Within r²SCAN, Ba$_{3}$Sc$_{2}$Cu$_{2}$O$_{5}$S$_{2}$ in I4/mmm, No. 139 is found to have a calculated widest gap near the Fermi level of 2.020 eV and a calculated gap between filled and empty levels of 2.020 eV. In the lab, it shows a band gap of 3.27 eV (powder, diffuse reflectance).

A neutral interstitial Cu atom in KHO in P2$_{1}$/c, No. 14 (supercell of 24 atoms) was studied in HSE, where its calculated widest gap near the Fermi level equals 1.631 eV, its calculated gap between filled and empty levels equals 1.008 eV, its net spin moment of the cell equals 1 μB and its largest spin moment on one atom equals 0.109 μB.